DFT results

r²SCAN+D4 run on ScGeTe4 [Cmc21], (010) surface finished: surface energy = 0.16 J/m²
DFT-r2SCAN run on CaNbO4(1 1 1) [P21/c, no. 14] finished: surface energy = 0.78 J/m²
DFT-r2SCAN run on Ho8CoCu8Pb7 [Fmm2] finished: formation energy = -0.38 eV per atom
r²SCAN+rVV10 run on D03 Ta3W(2 1 0) finished: work function = 4.23 eV
DFT-r2SCAN run on ScGe (scandium monogermanide) [Cmcm, no. 63] finished: shear modulus = 64 GPa, Young's modulus = 157 GPa
RPBE run on Ni4CuZn3(1 0 1) [I4/mmm, no. 139] (remark: on the Ni2CuZn side of (101), next to Cu and Ni) finished: energy of H2's fragments side by side in RPBE = -1.07 eV
r²SCAN+D4 run on Nb3Te2 [I4/mmm] finished: net magnetic moment = 0.00 μB per atom
learned potential, on a structure that it relaxed and DFT didn't run on W3CoB3(1 3 0) [Cmcm, no. 63] finished: adsorption energy of O by a learned potential, on a structure that it relaxed and DFT didn't = -1.626 eV
r²SCAN+rVV10 run on Ag2HgSiTeSe3(0 1 1) [P1, no. 1] (remark: perhaps lowered by a distortion) finished: surface energy = 0.38 J/m²
DFT-r2SCAN run on IrGe2 [Fm-3m, no. 225] finished: density = 10.82 g/cm³, energy above competing phases = 52 meV/atom, cohesive energy = 5.18 eV/atom, states at Fermi level = 0.38 per eV per atom
RPA on RPBE's orbitals, for r²SCAN's lowest face run on ZrIrSb [F-43m] finished: surface energy by the RPA = 1.98 J/m²
DFT-r2SCAN run on L21 Fe2TaGa(1 1 0) finished: work function = 4.72 eV
the study of a defect (r²SCAN, against HSE06's band edges) run on thoreaulite (SnTa2O6), interstitial N (N(i)) finished: defect's formation energy in mid-gap, under the growth that favours it = 4.48 eV, interstitial's formation energy in mid-gap, from its element = 3.45 eV
DFT-HSE06 run on HfMo7S16 [Cm, no. 8] finished: theoretical band gap with spin-orbit coupling = 0.00 eV
r²SCAN+rVV10 run on barytocalcite barium calcium carbonate finished: density = 3.78 g/cm³, energy above competing phases = -2 meV/atom, cohesive energy = 6.19 eV/atom [experiment: density = 3.66 g/cm³ (barytocalcite)]
DFT-r2SCAN run on Ti6Ga2N [P-3m1, no. 164] finished: volume = 14.8 Å³ per atom
r²SCANh run on Be8Sn7CAs12P4 [P1, no. 1] finished: formation energy = -0.15 eV per atom
DFT-r2SCAN run on Ni31Si [I4/mmm] finished: volume = 10.5 Å³ per atom
DFT-r2SCAN run on GdAuIn(11-21) [P-62m, no. 189] finished: surface energy = 1.05 J/m²
r²SCAN+rVV10 run on anti-Ruddlesden–Popper Ca4As2O [I4/mmm] finished: net magnetic moment = 0.00 μB per atom
DFT-r2SCAN run on Mn5Fe5Ga2 [C2/m], (20-1) surface finished: work function = 4.12 eV
DFT-r2SCAN run on BaY2F8 (BYF) [C2/m, no. 12] finished: density = 5.04 g/cm³, energy above competing phases = -6 meV/atom, cohesive energy = 6.01 eV/atom [experiment: density = 4.97 g/cm³ (monoclinic, single crystal)]
the study of adsorption in BEEF-vdW (on RPBE's structures) run on hexagonal pentatitanium trisilicide(0001) finished: spread of the adsorption energy of O over BEEF-vdW's ensemble = 0.34 eV
DFT-r2SCAN run on Sr2IrO4 (distrontium iridium tetroxide) [I4/mmm, no. 139], (0 0 1) slab finished: adsorption energy of H by r2SCAN = -0.31 eV, adsorption energy of CH3 by r2SCAN = 1.03 eV, adsorption energy of H less that of CH3 by r2SCAN = -1.34 eV
a hydrogen-like model (on r²SCAN's band mass) run on Ga4SiO8 [C2/m, no. 12], interstitial Ca (Ca(i)) (remark: a hydrogen-like estimate) finished: defect's donor level, below the conduction-band bottom = 0.04 eV, defect's deepest level, from the nearer band edge = 0.16 eV
HSEsol run on Cu2O [Pn-3m] finished: volume = 12.6 Å³ per atom [experiment: volume = 12.97 Å³/atom (diffraction)]
DFT-r2SCAN run on Mn5Fe3 [Cmmm] finished: formation energy = 0.07 eV per atom
DFT-r2SCAN run on CaFe2P2 [I4/mmm], (001) surface (remark: on (001), next to Ca, Fe and P) finished: barrier to splitting gaseous N2 in r2SCAN = 2.55 eV, barrier to splitting adsorbed N2 in r2SCAN = 2.88 eV, transition-state energy for splitting N2 in r2SCAN = 2.548 eV, energy of N2's fragments side by side in r2SCAN = 1.61 eV
DFT-r2SCAN run on Ba3(AsO4)2 (barium orthoarsenate) [R-3m, no. 166] finished: density = 5.57 g/cm³, energy above competing phases = -171 meV/atom, cohesive energy = 5.18 eV/atom [experiment: density = 5.6 g/cm³ (trigonal)]
r²SCAN, against HSE06's band edges run on Ca2MgO3 [P-3m1, no. 164], O vacancy (VO) finished: O vacancy's donor level below the conduction-band bottom = 1.76 eV, defect's deepest level, from the nearer band edge = 2.54 eV
G0W0 with spin-orbit coupling run on Ca3AsP2 [P-62m, no. 189] finished: theoretical band gap = 1.23 eV
band alignment in G0W0 (on r²SCAN's bands) run on Ca2Cl3F(2 1 1) [Ibam, no. 72] finished: ionisation energy by G0W0 at the most stable face = 9.13 eV, electron affinity by G0W0 at the most stable face = 1.01 eV